DFT results

Compound	Symmetry	System	Functional	Remark	Result	experiment
Ru$_{2}$CeSi$_{2}$	#139	-3% [100] uniaxial strain	PBE	doubtful	near-Fermi-level density of states (DOS, window half-width ≈ 0.2 eV) 1.091 states/eV per atom; near-E$_{F}$ spin polarization 27.05 %	-
Zr$_{3}$GeO$_{8}$	#47	+2% [010] uniaxial strain	r2SCAN	-	mean atomic volume 12.3 A^3/atom	unstrained Zr3GeO8 (I-42m): volume = 10.91 Å³/atom (diffraction)
SnAu$_{2}$Ag	#160	-	r2SCAN+D3(BJ)	doubtful: it includes the strain energy of another functional's geometry	formation enthalpy -0.01 eV per atom	-
lanthanum scandium oxide	#156	-	HSE06	-	calculated smallest direct gap 5.441 eV	LaScO3 (Pnma): band gap = 6.0 eV (onset of optical conductivity)
MgSrSe$_{2}$	#166	biaxially strained by -0.75% in the (0001) plane	PBEsol+D3	-	strain-induced change in total energy 0.889 meV per atom; direction-averaged in-plane stress σ$_{ip}$ (positive for tension) -0.794 GPa	-
SnZrPb$_{2}$O$_{6}$	#160	-	PBEsol	-	hole eff. mass (directional harmonic avg.) 0.897 m0	-
Cs2Au2Br5Cl	Fmm2	(001)-plane biaxial strain: -3%	PET-OMat-S (machine-learned potential)	-	strain-induced change in total energy 5.373 meV per atom; direction-averaged in-plane stress σ$_{ip}$ (positive for tension) -0.864 GPa	-
TeMoO$_{6}$	#99	-	PW91	doubtful: the gap is so narrow that the bands may be inverted	electron effective mass 0.36 m0	-
AgRb$_{3}$O$_{2}$	#167	-	PBE	-	mean atomic volume 26.2 A^3/atom	AgRb3O2 (P212121): volume = 24.55 Å³/atom (diffraction)
ZrHf$_{2}$Y	#187	pressure: 0.5 GPa	PBEsol	-	length of lattice vector a 3.236 Å; unit-cell parameter c 10.32 Å; ρ 9.531 g cm⁻³; average nearest-neighbour interatomic distance 3.123 Å; shortest Y–X distance (X in the first shell) 3.236 Å; longest Y–neighbour distance in the first coordination sphere 3.286 Å	-
CoFe$_{2}$Mn	#12	-	MEAM (force field)	-	G$_{Hill}$ 68.62 GPa; Hill-averaged Young's modulus 182.7 GPa; ν (Hill average) 0.331; polycrystalline longitudinal sound velocity 5.825 km s⁻¹; polycrystalline transverse sound velocity 2.926 km s⁻¹; θ$_{D}$^el 430.5 K	-
CuSb$_{2}$GaTe$_{5}$	#156	+3.6% biaxial strain in (0001), no Poisson relaxation	optB88-vdW	-	near-Fermi-level density of states (DOS, window half-width ≈ 0.2 eV) 0.346 states/eV per atom	-
Ga$_{2}$CuGeN$_{4}$	#187	-	PET-MAD-S 1.6 (machine-learned potential)	-	formation enthalpy -0.02 eV per atom	-
elpasolite cesium lithium lanthanum chloride	-	[001]–[110] shear strain: +0.75%	r2SCAN	-	strain-induced change in total energy 0.062 meV per atom; τ 0.085 GPa	-
NaBiTi2O6	P4mm	+0.5% biaxial strain in the (001) plane	LDA	without LO-TO splitting	maximum zone-center phonon frequency (no LO-TO splitting) 807 1/cm	-
Cu3Ti-type SnCu$_{3}$	-	-	r2SCAN+D3(BJ)	-	B$_{0}$ 135 GPa	bulk modulus = 113.8 GPa (ultrasonic pulse-echo)
ScGa2AlO6	R3	-1% biaxial strain in the (0001) plane	PBEsol	-	mean atomic volume 9.7 A^3/atom	-
lithium metatitanate	#71	-	MACE-MPA-0 (machine-learned potential)	-	mean atomic volume 8.9 A^3/atom	Li2TiO3 (C2/c): volume = 8.86 Å³/atom (diffraction)
SnCs$_{2}$BrI$_{5}$	#107	biaxially strained by +1.2% in the (001) plane	PET-MAD-S 1.6 (machine-learned potential)	-	mean atomic volume 44.1 A^3/atom	-
MoWS4	P-6m2	-	LDA (VWN)	-	calculated smallest direct gap 1.490 eV	MoWS4 (alloy, P63/mmc): smallest direct gap = 1.92 eV (80 K, reflectance)
CoRhLu	#74	biaxially strained by -3% in the (001) plane	PBEsol	-	calculated band-gap energy 0.00 eV	-
TiFe$_{2}$BaO$_{6}$	#146	-	HSE06	-	calculated smallest direct gap 3.059 eV; largest single-site spin moment (m$_{max}$) 4.109 Bohr magnetons	-
ordered Na$_{0.5}$Li$_{0.5}$S	#156	biaxially strained by -1.5% in the (0001) plane	WC	-	electron effective mass 0.46 m0	-
ScVO2Se2	P-6m2	-	PBE+D3(BJ)	-	near-Fermi-level density of states (DOS, window half-width ≈ 0.2 eV) 0.608 states/eV per atom; near-E$_{F}$ spin polarization -25.88 %; largest single-site spin moment (m$_{max}$) 0.375 Bohr magnetons	-